Computed values

Mg<sub>2</sub>SiS<sub>4</sub> [Pna2<sub>1</sub>, orthorhombic], spin-paired calculation by r2SCANh -> V/N 22 Å3/atom
CsNaRe2O8 [P-3m1] by r2SCAN -> magnetic moment 0.0 μ_B/atom
Ta<sub>3</sub>W<sub>2</sub>Si<sub>3</sub>B [P6<sub>3</sub>/mcm, hexagonal] by r2SCAN -> magnetic moment 0.0 μ_B/atom
CoF2 [P-3m1] by r2SCAN+U -> ρ 4.62 g/cm3; vs lab value: CoF2 (tetragonal, P42/mnm): density 4.46 g/cm³
monoclinic strontium cobalt tungstate by r2SCAN+U -> shear modulus of elasticity 64 GPa, Young's modulus E 168 GPa
Pb<sub>2</sub>ZnWO<sub>6</sub> (lead zinc tungstate) [Pmn2<sub>1</sub>, orthorhombic] by r2SCAN -> V/N 14 Å3/atom
CeCrOsO<sub>6</sub> [Pna2<sub>1</sub>, orthorhombic] by r2SCAN+U -> magnetic moment 0.0 μ_B/atom
chalcopyrite zinc germanium arsenide by r2SCAN -> ρ 5.30 g/cm3, energy relative to competing phases -61 meV/atom, atomisation energy per atom 3.00 eV atom⁻¹; vs lab value: density 5.32 g/cm³ (chalcopyrite)
PtAu<sub>2</sub>Cl<sub>4</sub> [C2/m, monoclinic] by r2SCAN+D4 -> magnetic moment 0.0 μ_B/atom
MgTi<sub>6</sub>Al [P-6m2, hexagonal] by PBE -> theoretical band-gap energy 0.0 eV
Ba2AgIrO6 [I4/m] by r2SCAN -> magnetic moment 0.0 μ_B/atom
SrCaGe [Pnma, orthorhombic] by r2SCAN -> V/N 31 Å3/atom; vs lab value: volume 30.77 Å³/atom (diffraction)
Li<sub>3</sub>AsO<sub>4</sub> (lithium arsenate) [I-42m, tetragonal] by the RPA on the volume (on PBEsol's orbitals) -> V<sub>RPA</sub> 10.43 Å3/atom
YPt<sub>2</sub>Si<sub>2</sub> [I4/mmm, tetragonal] by r2SCAN -> magnetic moment 0.0 μ_B/atom
Tl<sub>2</sub>Pb<sub>2</sub>Se<sub>3</sub> [R-3m, rhombohedral] by r2SCAN+rVV10 -> V/N 30 Å3/atom
Cl (chlorine) [Cmce, orthorhombic] by derived from diffusion Monte Carlo on cohesion (with LDA's fixed nodes, against r2SCAN+rVV10) -> cohesive-energy reduction from diffusion quantum Monte Carlo 0.09 eV atom⁻¹
EuCuSi [P63/mmc] by r2SCAN -> ρ 6.47 g/cm3, energy relative to competing phases -14 meV/atom, atomisation energy per atom 4.07 eV atom⁻¹, DOS at the Fermi level 1.24 per eV per atom
Sc<sub>2</sub>Pd<sub>2</sub>In [Immm, orthorhombic] by r2SCAN -> V/N 19 Å3/atom
CsV<sub>2</sub>F<sub>7</sub> [Cmcm, orthorhombic] by r2SCAN+rVV10 -> shear modulus of elasticity 24 GPa, Young's modulus E 61 GPa
TlLu<sub>2</sub>CuS<sub>4</sub> [P2/m, monoclinic] by r2SCAN+rVV10 -> ρ 7.09 g/cm3, energy relative to competing phases 10 meV/atom, atomisation energy per atom 5.12 eV atom⁻¹
Li<sub>7</sub>Ag<sub>2</sub>Bi<sub>3</sub> [Imm2, orthorhombic] by HSE06 -> theoretical band-gap energy 0.2 eV
Ca<sub>2</sub>Be<sub>3</sub>O<sub>5</sub> [P-42<sub>1</sub>m, tetragonal] by r2SCAN -> ΔH<sub>f</sub> -2.9 eV atom⁻¹
SrRh<sub>2</sub>Si<sub>2</sub> [I4/mmm, tetragonal] by r2SCAN -> V/N 18 Å3/atom
MnPdAs [P-62m, hexagonal] by r2SCAN -> saturation magnetisation μ_0M_s 0.98 T, unsigned degree of spin polarisation at E<sub>F</sub> 75 %